DFT results

## CdHgZn3S5 in R3m, (11-20) surface, slab thickness = 7.8 Å
rev-vdW-DF2 results
electron affinity: 4.26 eV

## Ga4C3 in R-3m, neutral carbon self-interstitial (C_i), 28 atoms/cell
RPBE results
calculated gap between filled and empty levels: 0.000 eV

## KYS2 in R-3m, (11-20) surface, 10.1 Å film
HSE06 results
calculated smallest direct gap: 3.039 eV

## Al4P3As in R3m, (11-20) surface, 5.9 Å film
PBE+D3(BJ) results
ionization potential: 5.49 eV

## ScInN2 in P3m1
PET-MAD-S 1.6 (machine-learned potential) results
formation energy: -1.02 eV/atom

## molybdenum mononitride in P63/mmc, (11-20) surface, slab thickness = 7.1 Å
PBE results
remark: doubtful: it includes the strain energy of another functional's geometry
surface energy: 2.35 J/m2

## perovskite lanthanum scandium oxide, (001) surface, slab thickness = 5.6 Å
PBEsol results
mean distance to the nearest neighbour: 2.084 Å
distance between the film's outermost nuclei: 4.560 Å
shortest distance between two atoms: 1.971 Å

## Cs3RbBr2I2 in R-3m, neutral bromine vacancy (V_Br), 32 atoms/cell
PBE results
net spin moment of the cell: 0.976 μB
largest spin moment on one atom: 0.012 μB

## NbP in I41md
MACE-MPA-0 (machine-learned potential) results
volume: 15.5 Å³/atom

## reidite (zirconium(IV) silicate) in I41/a, (001) surface, slab thickness = 10.5 Å
HSE06@PBE results
ionization potential: 8.71 eV

## FeNiSi2 in P21, (001) surface, 8.9 Å film
PET-OMat-S (machine-learned potential) results
surface energy: 2.43 J/m2

## In2GaN3 in Cm
PBE results
density: 6.509 g/cm³
mean distance to the nearest neighbour: 2.056 Å
lattice constant a: 12.76 Å
lattice constant b: 3.446 Å
lattice constant c: 8.199 Å
β of the conventional cell: 104.9 °

## epsilon-diindium trisulfide, (0001) surface, slab thickness = 8.8 Å
PBEsol results
ionization potential: 6.84 eV

## Al4SiO8 in C2/m
PBEsol results
shortest distance between two atoms: 1.740 Å

## Zn3InAlO6 in R3m, neutral oxygen vacancy (V_O) (site 6 of 6), 33-atom supercell, elemental reference states
SevenNet-l3i5 (machine-learned potential) results
formation energy: 4.30 eV

## Ga2PSb in R3m
PBEsol results
lattice constant a: 4.087 Å
lattice constant c: 40.12 Å

## MgZnTe2 in P3m1, (11-20) surface, slab thickness = 6.7 Å
PBE0@PBE results
calculated band gap: 3.74 eV

## W2NiCuAl4 in P4/mmm, neutral copper vacancy (V_Cu), 32 atoms/cell
PBEsol results
mean outward shift of the defect site's first shell of neighbours: -0.008 Å
largest shift of a host atom: 0.019 Å

## Ni2GeSi in P21
SevenNet-0 (machine-learned potential) results
lowest optical phonon at the zone centre (negative if imaginary): 86.01 cm⁻¹

## La2C2IBr, two-dimensional structure
PBEsol results
work function: 4.72 eV

## HfTa2Mo2C5 in C2/m
r²SCAN+D3(BJ) results
remark: doubtful: it includes the strain energy of another functional's geometry
formation energy: -0.53 eV/atom

## Mo2Se3Te in P3m1, neutral interstitial fluorine (F_i), 24-atom supercell, elemental reference states
rev-vdW-DF2 results
formation energy: -0.36 eV

## MgZnO2 in Cmmm, (010) surface, slab thickness = 7.9 Å
PET-OMAD-S (machine-learned potential) results
surface energy: 3.26 J/m2

## YSc2N3 in Cmcm
PBE results
lattice constant a: 4.671 Å
lattice constant b: 13.91 Å
lattice constant c: 4.671 Å

## face-centered cubic cobalt metal
PBE results
density of states within about 0.4 eV of the Fermi level: 1.130 states/eV per atom
spin polarisation near the Fermi level: -68.39 %
shear modulus (Hill average): 105.1 GPa
Young's modulus (Hill average): 272.1 GPa
elastic constant C11: 302.1 GPa
elastic constant C12: 178.8 GPa
experimental value: Young's modulus 199.7 GPa (β (fcc), 298 K), C11 225 GPa (298 K), C12 160 GPa (298 K); Co (P63/mmc): shear modulus 76.532 GPa

## magnesium chromite in I41/amd
PBE results
largest spin moment on one atom: 3.011 μB
experimental value: ordered moment 1.94 μB (for Cr, neutron diffraction)

## In2Al2AsSb3 in Pm
PBEsol results
shear modulus (Hill average): 23.63 GPa
Young's modulus (Hill average): 61.16 GPa
highest zone-centre vibration of the computed cell: 306.8 cm⁻¹
Poisson's ratio (Hill average): 0.294
Vickers hardness (empirical estimate): 3.568 GPa
longitudinal speed of sound in a polycrystal: 4.030 km/s

## boron monoarsenide in P3m1, two-dimensional structure, 3-layer
rev-vdW-DF2 results
cleavage energy: 0.34 J/m2

## iron platinum in R-3m, (11-20) surface, slab thickness = 6.7 Å
PBEsol results
surface energy: 2.31 J/m2

## Al4PAsSb2 in Cm
PBEsol results
lowest optical phonon at the zone centre (negative if imaginary): 52.32 cm⁻¹

## TaWGe2Si2 in Cm
LAK results
remark: doubtful: it includes the strain energy of another functional's geometry
formation energy: -0.05 eV/atom

## zinc metal in Cmcm
PBEsol results
density of states within about 0.4 eV of the Fermi level: 0.205 states/eV per atom
Drude plasma energy (mean over directions): 9.257 eV
resistivity times mean free path, ρλ (mean over directions): 9.028 10⁻¹⁶ Ω m²
experimental value: Zn (P63/mmc): plasma energy 10.01 eV